Computed values

Compound; Symmetry; System; experiment; Method; Remark; Result
TiCu₃O₄; P2/m; at 4.5 GPa; -; LDA+U; -; net spin moment 0.12 Bohr magnetons per atom
Fe₇Pd; Im3̄m; -; -; LDA; doubtful; "average DOS within approximately ±0.2 eV of the Fermi level 1.194 states/eV per atom; spin polarization near the Fermi level 4.00 %"
PdPt₃Ni₄Si₈; Pm; at 20 GPa; -; RPBE; -; average DOS within approximately ±0.4 eV of the Fermi level 0.254 states/eV per atom
Sr₂OCl₂; Cmmm; at 1.5 GPa; -; GLLB-SC; -; CBM effective mass 0.60 m_e
Mo3S5Te; -; sheet; -; vdW-DF2; doubtful; electron affinity 4.32 eV
Fe₃Co₂Ni; P3̄m1; +2.25% biaxial strain in the (0001) plane, other dimensions held; -; PET-OMat-S (machine-learned potential); -; "E_strained − E_unstrained 14.77 meV atom⁻¹; avg. in-plane stress (+ = tension) 8.780 GPa"
CuAlNBr; I2₁2₁2₁; +0.8% biaxial strain in the (001) plane; -; PBEsol; -; "lattice constant a 4.875 Å; lattice parameter b 4.933 Å; lattice parameter c 10.88 Å; ρ 4.684 g/cc; ⟨dNN⟩ 2.023 Å; shortest center-to-vertex distance in the N coordination polyhedron 1.835 Å"
Sr3Ru2O7; I4/mmm; -; -; r2SCAN; -; "average DOS within approximately ±0.4 eV of the Fermi level 0.237 states/eV per atom; spin polarization near the Fermi level -73.66 %; highest spin magnetic moment among all atomic sites 1.481 Bohr magnetons"
ordered Zr₀.₅Ti₀.₅Ge; Pmma; -; -; LDA; -; calculated energy band gap 0.00 eV
h-MgO; P6₃/mmc; -; MgO (rocksalt, Fm-3m): highest zone-centre phonon = 396 cm⁻¹ (single crystal, 300 K, infrared spectroscopic ellipsometry); PBEsol; without LO-TO splitting; highest phonon wavenumber at q = 0 (without LO–TO splitting) 532 cm^-1
ScInO₃; R32; +1% biaxial strain in the (0001) plane; -; PBE; -; "mh* (harmonic average over directions) 1.614 m_e; E_strained − E_unstrained 2.567 meV atom⁻¹; avg. in-plane stress (+ = tension) 3.120 GPa"
ε-FeSi; -; -; formation enthalpy = -18.8 kcal/mol (293 K, aluminium solution calorimetry); LAK; -; enthalpy of formation 0.03 eV/atom
Fe₂CoNi; R3m; -; -; EAM (force field); -; min. optical phonon freq. at Γ (imag. as negative) 78.41 cm^-1
CeOCl; P4/nmm; -; -; revTPSS; -; net spin moment 0.33 Bohr magnetons per atom
PdPt₅Ge₃; Amm2; at 4 GPa; -; PBEsol; -; "lattice constant a 3.502 Å; lattice parameter b 11.51 Å; lattice parameter c 6.645 Å; ρ 16.12 g/cc; ⟨dNN⟩ 2.489 Å; shortest center-to-vertex distance in the Ge coordination polyhedron 2.431 Å"
Ni₃Ag₃Sn₂; P4mm; at 10 GPa; -; PET-OMAD-S (machine-learned potential); -; atomic volume 14.3 Å3/atom